Calculated properties

r2SCAN meta-GGA gives Nb2VAu9 (P-3m1) (remark: doubtful: two programs disagree under PBEsol) a magnetic moment per atom of 0.73 μB per atom.
PBEsol+SOC predicts that L21 Co2FeIn has a magnetic moment per atom of 1.28 μB per atom.
HSE06 hybrid DFT gives SrNiMn2 (R3m) (remark: not the ground state) a magnetic moment per atom of 2.33 μB per atom.
When unstrained Cu2MnSnS4 (I-42m) is measured, the saturation moment per atom is 0.5875 μB (in a saturating field, 1.4 K, vibrating-sample magnetometry). HSE06 hybrid DFT gives stannite-type Cu2MnSnS4 (+0.5% equibiaxial strain in (110)) a magnetic moment per atom of 0.62 μB per atom.
DFT (PBEsol) gives BeMn4Se2Te3 (Cm) (remark: not the ground state) a magnetic moment per atom of 1.97 μB per atom.
mBJ predicts that beta-Co2As2O7 has a magnetic moment per atom of 0.55 μB per atom.
r2SCAN meta-GGA gives La6CoO12 (R-3) a magnetic moment per atom of 0.16 μB per atom.
DFT (PBEsol) gives Cs2NaFeCl6 double perovskite (+0.75% shear deformation between [001] and [110]) a magnetic moment per atom of 0.50 μB per atom.
DFT (PBEsol) predicts that CoPdNi2N (P4/mmm) has a magnetic moment per atom of 0.57 μB per atom.
rev-vdW-DF2 gives MnReIr10 (C2/m) a magnetic moment per atom of 0.17 μB per atom.
r2SCAN meta-GGA predicts that PtNi2Al (I-4m2) has a magnetic moment per atom of 0.24 μB per atom.
AM05 gives TiAu2 (I4/mmm) (+2.4% biaxial strain in the (100) plane) a magnetic moment per atom of 0.11 μB per atom.